Simulation summary

When WReSSe3 (space group Pmn21) is calculated with SCAN (remark: doubtful: it includes the strain energy of another functional's geometry), the E_f is -0.4 eV atom⁻¹.
We ran r2SCAN+SOC on ordered Zr3Sn0.5Si0.5 (space group Pm-3) and found that its E_f is -0.4 eV atom⁻¹.
When cesium potassium silver antimonide (CsKAgSb) (space group P21/m) (-2.4% biaxial strain in the (001) plane) is calculated with HSE, the calculated bandgap is 1.6 eV.
When RuRh2Ag (space group P3m1) is calculated with MACE-MPA-0 (machine-learned potential), the lowest optical phonon frequency at Γ (imaginary shown as negative) is 60.93 cm^-1.
When InB3P2Sb2 (space group P-4m2) is calculated with HSE, the calculated lowest direct band-gap energy E_dir is 0.531 eV.
When the Ba-Cu-Zn-Sn compound BaCuZnSn (space group R3m) is calculated with r²SCAN, the DOS within ~0.2 eV of E_F is 0.564 states/eV per atom and the mean magnitude of the group velocity on the Fermi surface is 4.652 10⁵ m/s.
When Cu2ZnSiSe2Te2 (space group Fmm2) is calculated with HSE, the E_f is -0.4 eV atom⁻¹.
We ran optB86b-vdW on molybdenum arsenide (MoAs) (space group P-6m2) (-2% uniaxial strain along [0001]) and found that its calculated bandgap is 0.0 eV.
We ran M08-HX on ordered InP0.5As0.25Sb0.25 (space group I-4) and found that its calculated bandgap is 2.8 eV.
When GeSi5C6 (space group C222) is calculated with PET-OMAD-S (machine-learned potential), the Hill shear modulus is 167.4 GPa, the polycrystalline Young's modulus (Hill) is 395.6 GPa, the Poisson's ratio (Voigt–Reuss–Hill average) is 0.181, the empirically estimated Vickers hardness is 25.28 GPa, the polycrystalline longitudinal sound velocity is 10.75 km s⁻¹ and the isotropic aggregate V_S is 6.703 km s⁻¹.
When Ge5SSe3Te (space group R3m) (-0.5% biaxial strain in the (0001) plane) is calculated with r²SCAN, the cell volume per atom is 24 Å3/atom.
When the Zr-Cu-In compound ZrCu2In (space group Fm-3m) is calculated with PET-OMAD-S (machine-learned potential), the polycrystalline longitudinal sound velocity is 4.580 km s⁻¹, the isotropic aggregate V_S is 2.320 km s⁻¹ and the θ_D from elastic constants is 307.5 K.
We ran HSE on thallium niobium oxide (TlNbO4) (space group Pnc2) (on the lattice of InNbO4) and found that its calculated lowest direct band-gap energy E_dir is 3.843 eV.
When sodium strontium lanthanum selenide (NaSr2LaSe4) (space group P2/m) (-1.5% biaxial strain in the (001) plane) is calculated with r²SCAN, the cell volume per atom is 29 Å3/atom.
We ran SevenNet-l3i5 (machine-learned potential) on ordered Zn0.4Hg0.6Te (space group I-4m2) and found that its c44 is 20.84 GPa, its Poisson's ratio (Voigt–Reuss–Hill average) is 0.328, its polycrystalline longitudinal sound velocity is 2.891 km s⁻¹, its isotropic aggregate V_S is 1.461 km s⁻¹ and its θ_D from elastic constants is 150.9 K.
We ran r²SCAN on SnGeSi (space group P3m1) (-1% biaxial strain in the (0001) plane) and found that its cell volume per atom is 25 Å3/atom.
We ran r2SCAN+rVV10+SOC on Ti6AlSiC4 (space group P-6m2) and found that its E_f is -1.0 eV atom⁻¹.
In the lab, Ca3GeO (Pm-3m) shows a = 4.728 Å (diffraction). When cubic antiperovskite Ca3GeO is calculated with r²SCAN, the a-axis lattice constant is 4.704 Å, the ρ is 3.331 g/cc, the mean nearest-neighbour distance is 2.547 Å and the average distance from Ca to its 2 nearest neighbors is 2.352 Å.
When Ga3NSb2 (space group F222) is calculated with GGA-PBEsol, the cell volume per atom is 22 Å3/atom.
When Ba2CuAgCd2S5 (space group Cm) (+1.5% biaxial strain in the (001) plane) is calculated with MACE-MPA-0+D3(BJ) (machine-learned potential) (remark: without LO-TO splitting), the highest-frequency Γ mode without LO–TO splitting is 288 cm^-1.
We ran r²SCAN on ordered TiSi0.75Ge0.25Se (space group I-42m) and found that its lowest optical phonon frequency at Γ (imaginary shown as negative) is 120.8 cm^-1.
We ran r2SCAN+D3(BJ) on ordered Zr0.5Ti0.5Se1.75S0.25 (space group Cm) and found that its cell volume per atom is 23 Å3/atom.
As measured, unstrained SiP (Cmc21) has a volume of 20.64 Å³/atom (293 K, diffraction). When SiP (space group P-3m1) (-1% biaxial strain in the (0001) plane) is calculated with PET-OMat-S+D3(BJ) (machine-learned potential), the cell volume per atom is 19 Å3/atom.
When the Lu-Ir-Co-In compound LuIrCoIn (space group F-43m) is calculated with optB86b-vdW, the DOS within ~0.2 eV of E_F is 0.454 states/eV per atom and the mean magnitude of the group velocity on the Fermi surface is 2.995 10⁵ m/s.